Calculated properties

InGaS$_{3}$ (R3c), -3% (0001) biaxial strain
functional: SevenNet-l3i5+D3(BJ) (machine-learned potential)
volume per atom: 20 A^3/atom

Mn$_{3}$AuZn$_{2}$ (Cmmm), under uniaxial strain of +0.8% in the [001] direction
functional: GGA-PBEsol
volume per atom: 14 A^3/atom

SrTaNb2O6 (Amm2), -1.6% uniaxial strain along [001]
functional: LDA
volume per atom: 12 A^3/atom

Mn$_{3}$Ga (Pm)
functional: GGA-PBEsol
volume per atom: 12 A^3/atom

WTiSSe$_{3}$ (P3m1), -1.5% (0001) biaxial strain
functional: PBE+D3(BJ)
volume per atom: 19 A^3/atom

Mg$_{2}$PbZnTe$_{4}$ (R3m)
functional: GGA-PBE
volume per atom: 36 A^3/atom

Ge$_{2}$NPO (Cc)
functional: GGA-PBEsol
volume per atom: 16 A^3/atom

W$_{2}$CuAl$_{5}$ (P4/mmm), under uniaxial strain of -0.8% in the [100] direction
functional: r²SCAN
volume per atom: 14 A^3/atom

ordered GaTe$_{0.5}$Se$_{0.5}$ (P-3m1), under uniaxial strain of +1.5% in the [1-100] direction
functional: PBE+D3(BJ)
volume per atom: 27 A^3/atom

LaScO3 (P3m1)
functional: r²SCAN
volume per atom: 14 A^3/atom
experimental value: LaScO3 (Pnma): volume 13.31 Å³/atom (diffraction)

Zn$_{6}$SSe$_{3}$Te$_{2}$ (P3m1), at a pressure of 3 GPa
functional: Stillinger-Weber (force field)
volume per atom: 24 A^3/atom

CSi$_{3}$ (R-3m)
functional: LDA
volume per atom: 15 A^3/atom

δ′-Ti$_{2}$N, +1.5% (001) biaxial strain
functional: GFN1-xTB (tight binding)
volume per atom: 12 A^3/atom
experimental value: unstrained Ti2N (I41/amd): volume 12.58 Å³/atom (diffraction)

ordered GeTe$_{0.5}$Se$_{0.5}$ (Pmc2$_{1}$)
functional: rVV10
volume per atom: 28 A^3/atom

PdCoB2 (P21/m)
functional: GGA-PBE
volume per atom: 9 A^3/atom

Ni5S8 (C2/m), -2% biaxial strain in the (001) plane
functional: GGA-PBE
volume per atom: 15 A^3/atom